Computed values

Calculations on Li2SnGe [P4/mmm] with DFT-r2SCAN yield a theoretical E_g of 0.00 eV.
Calculations on ZrAs2 [Pnma] with DFT-r2SCAN yield an atomic volume of 19.2 Å^3/atom. In experiments on it, the volume is 18.87 Å³/atom (diffraction).
With DFT-HSE06, we obtain for RbSnCl3 [Cmcm] a theoretical min. direct gap of 3.29 eV.
With r2SCAN+rVV10, we obtain for LiBeF3 [R-3] a density ρ of 2.03 g/cc, a signed distance to the hull of all other phases (positive above) of 60 meV per atom and an atomization energy per atom of 4.99 eV per atom.
Calculations on Ge3Br4Cl2 [P-1] with r2SCAN+rVV10 yield an atomic volume of 29.3 Å^3/atom.
With r2SCAN+D4, we obtain for AgHgAlSe3 [C222_1] a magnetization M of 0.00 Bohr magnetons per atom.
Calculations on InHfNbN4 [Ima2] with DFT-HSE06 yield a theoretical E_g of 1.82 eV.
With DFT-r2SCAN, we obtain for Ba7NiAl6Si7 [P-6m2] a magnetization M of 0.00 Bohr magnetons per atom.